First-principles data

With PBEsol, we obtain for WS2 [P63/mmc] a hole eff. mass (directional harmonic avg.) of 0.628 mₑ. Measurements on WS2 (single-layer 2H, P63/mmc) find a hole mass of 0.45 m_e (monolayer, doped, 85 K, ARPES).
Calculations on a 2D sheet of I-copper tungsten sulfide (1 layer) with PBE+D3(BJ) yield a hole eff. mass (directional harmonic avg.) of 0.572 mₑ.
With PBE, we obtain for HfGeO4 [Ima2] (remark: doubtful) a hole eff. mass (directional harmonic avg.) of 3.073 mₑ.
Calculations on monoclinic ordered Cd<sub>0.4</sub>Hg<sub>0.2</sub>Zn<sub>0.4</sub>Se<sub>0.2</sub>S<sub>0.8</sub> [Cm] with PBEsol yield a hole eff. mass (directional harmonic avg.) of 0.240 mₑ and a Cd<sub>2</sub>HgZn<sub>2</sub>S<sub>5</sub>–Cd<sub>2</sub>HgZn<sub>2</sub>Se<sub>5</sub> mixing energy (Cm endmembers as reference) of 5.590 meV per atom.
With mBJ, we obtain for monoclinic CdAlGaS<sub>4</sub> [C2] (remark: doubtful) a hole eff. mass (directional harmonic avg.) of 2.507 mₑ.
Calculations on a 2D sheet of 1T-hafnium(IV) sulfide [P-3m1] (1 layer) with PBE+D3(BJ) yield a hole eff. mass (directional harmonic avg.) of 0.254 mₑ.
With rev-vdW-DF2, we obtain for SnBiSbTe4 [R3m] (remark: doubtful: the gap is so narrow that the bands may be inverted) a hole eff. mass (directional harmonic avg.) of 0.068 mₑ.
Calculations on orthorhombic CsLaCdN<sub>2</sub> [Cmc2<sub>1</sub>] with PBE (remark: doubtful) yield a hole eff. mass (directional harmonic avg.) of 2.477 mₑ.
With PBE+D3(BJ), we obtain for monoclinic Sn<sub>3</sub>SSe<sub>5</sub> [Cm] a hole eff. mass (directional harmonic avg.) of 0.611 mₑ.
With PBE+D3(BJ), we obtain for a sheet of 2H-WSSe [P63mc] (2 layers) a hole eff. mass (directional harmonic avg.) of 1.069 mₑ.
With PBE, we obtain for tetragonal Li<sub>4</sub>AgCl<sub>5</sub> [I4/mmm] a hole eff. mass (directional harmonic avg.) of 0.601 mₑ, a Voigt–Reuss–Hill shear modulus of 13.81 GPa, a Hill-averaged Young's modulus of 36.28 GPa, an elastic stiffness constant C<sub>11</sub> of 57.02 GPa and an elastic stiffness constant C<sub>12</sub> of 21.96 GPa.
Calculations on monoclinic ordered Al<sub>0.25</sub>In<sub>0.25</sub>Ga<sub>0.5</sub>Sb<sub>0.25</sub>As<sub>0.75</sub> [Pm] with r²SCAN yield a hole eff. mass (directional harmonic avg.) of 0.129 mₑ and an AlInGa<sub>2</sub>Sb<sub>4</sub>–AlInGa<sub>2</sub>As<sub>4</sub> mixing energy (Pm endmembers as reference) of 3.990 meV per atom.
Calculations on rhombohedral ordered GaP<sub>0.2</sub>As<sub>0.8</sub> [R3m] with PBEsol yield a hole eff. mass (directional harmonic avg.) of 0.097 mₑ, a Voigt–Reuss–Hill shear modulus of 45.02 GPa, a Hill-averaged Young's modulus of 111.9 GPa, an elastic stiffness constant C<sub>11</sub> of 139.8 GPa and an elastic stiffness constant C<sub>12</sub> of 42.51 GPa.
With PBEsol, we obtain for NaLiTa2O6 [R3] (remark: doubtful) a hole eff. mass (directional harmonic avg.) of 2.602 mₑ.
Calculations on tetragonal NaLi<sub>2</sub>CuTiSe<sub>4</sub> [P-42m] with LDA (remark: doubtful) yield a hole eff. mass (directional harmonic avg.) of 1.036 mₑ.
With PBE, we obtain for tetragonal ScGaP<sub>2</sub>O<sub>8</sub> [P-4] (remark: doubtful) a hole eff. mass (directional harmonic avg.) of 5.765 mₑ.
With PBEsol, we obtain for AgAlSeS [I212121] (remark: doubtful) a hole eff. mass (directional harmonic avg.) of 0.520 mₑ.
Calculations on monoclinic ordered Sb<sub>2</sub>S<sub>1.5</sub>TeSe<sub>0.5</sub> [Pm] with r²SCAN+D3(BJ) yield a hole eff. mass (directional harmonic avg.) of 0.625 mₑ and a Sb<sub>4</sub>S<sub>3</sub>Se<sub>3</sub>–Sb<sub>4</sub>S<sub>3</sub>Te<sub>3</sub> mixing energy (P21/m endmembers as reference) of 4.625 meV per atom.
Calculations on tetragonal ordered Na<sub>0.75</sub>Li<sub>0.25</sub>GaS<sub>2</sub> [P-4] with PBEsol yield a hole eff. mass (directional harmonic avg.) of 0.629 mₑ.
With r²SCAN, we obtain for Sn2PtS3Se3 [Cm] a hole eff. mass (directional harmonic avg.) of 0.664 mₑ.
With PBEsol, we obtain for monoclinic InGa<sub>2</sub>Al<sub>3</sub>As<sub>5</sub>P [Cm] a hole eff. mass (directional harmonic avg.) of 0.182 mₑ and an InGa<sub>2</sub>Al<sub>3</sub>P<sub>6</sub>–InGa<sub>2</sub>Al<sub>3</sub>As<sub>6</sub> mixing energy (Cm endmembers as reference) of 2.014 meV per atom.
With PBE+D3(BJ), we obtain for monoclinic Ga<sub>4</sub>N<sub>3</sub>Cl<sub>3</sub> [Cm] (remark: doubtful) a hole eff. mass (directional harmonic avg.) of 5.657 mₑ.
With PBEsol, we obtain for orthorhombic ordered Sn<sub>0.75</sub>Si<sub>0.25</sub>O<sub>2</sub> [Immm] a hole eff. mass (directional harmonic avg.) of 1.377 mₑ and a SnO<sub>2</sub>–SiO<sub>2</sub> mixing energy (P42/mnm endmembers as reference) of 80.16 meV per atom.
Calculations on hexagonal MoSeTe [P6<sub>3</sub>mc] with PBE yield a hole eff. mass (directional harmonic avg.) of 1.181 mₑ.